Band gap: theory against experiment

### chalcopyrite MgSiP2 (I-42d)
| source | value | notes |
|---|---|---|
| experiment | 2.03 eV | chalcopyrite, 298 K, pseudodirect, E perpendicular to c, photoconductivity |
| experiment | 2.34 eV | chalcopyrite, UV-vis-NIR transmittance |
| experiment | 2.2 eV | - |
| LDA | 1.20 eV | calculated |
| PBE0 | 2.66 eV | calculated |
| mBJ | 2.16 eV | calculated |
| GW (G₀W₀@HSE06) | 2.35 eV | calculated |
| HSE06 | 2.00 eV | calculated |

### Ce7Rh3 (P63mc)
| source | value | notes |
|---|---|---|
| experiment | 0 eV | Th7Fe3 type, a metal, no gap |
| r²SCAN | 0.00 eV | calculated |

### URuSn (P-62m)
| source | value | notes |
|---|---|---|
| experiment | 0 eV | ZrNiAl type, a metal, no gap |
| GGA-PBEsol | 0.00 eV | calculated |
| HSE06 | 0.00 eV | calculated |
| r²SCAN | 0.00 eV | calculated |
| OFR2 | 0.00 eV | calculated |
| LDA | 0.00 eV | calculated |

### monoclinic YbNbO4
| source | value | notes |
|---|---|---|
| experiment | 4.9 eV | optical gap, from a fit with excitons, not a Tauc plot, at room temperature, by diffuse reflectance, on a powder |
| r²SCAN | 0.90 eV | calculated |
| GGA-PBE | 0.00 eV | calculated |
| HSE06 | 4.53 eV | calculated |